DFT results

As measured, Re3B (Cmcm) at ambient pressure has a volume of 12.21 Å³/atom (diffraction). When Re3B [Cmcm] (at 12 GPa) is calculated with rSCAN, the volume is 12 Å^3/atom.
When InGaAlN3 [Cm] (-1% (001) biaxial strain) is calculated with PET-OMat-S (machine-learned potential), the volume is 13 Å^3/atom.
We ran PET-OMat-S (machine-learned potential) on ordered Na0.5Li0.5Ta0.5Nb0.5O3 [R3] (-0.75% (0001) biaxial strain) and found that its volume is 12 Å^3/atom.
We ran GGA-PBE on ordered W0.5Mo0.5O3 [Pmm2] (+1% (010) biaxial strain) and found that its volume is 15 Å^3/atom.
When Zr4TiN5 [R-3m] is calculated with SevenNet-l3i5 (machine-learned potential), the volume is 12 Å^3/atom.
We ran MACE-MPA-0 (machine-learned potential) on Hg2BiBr [R-3m] (at p = 2 GPa) and found that its volume is 29 Å^3/atom.
In the lab, ZnP2O6 (C2/c) shows a volume of 11.31 Å³/atom (diffraction). We ran MACE-MPA-0 (machine-learned potential) on ZnP2O6 [C2/c] and found that its volume is 12 Å^3/atom.
When SrPbHf2O6 [Pmm2] (+3% biaxial strain in the (001) plane) is calculated with MACE-MPA-0 (machine-learned potential), the volume is 15 Å^3/atom.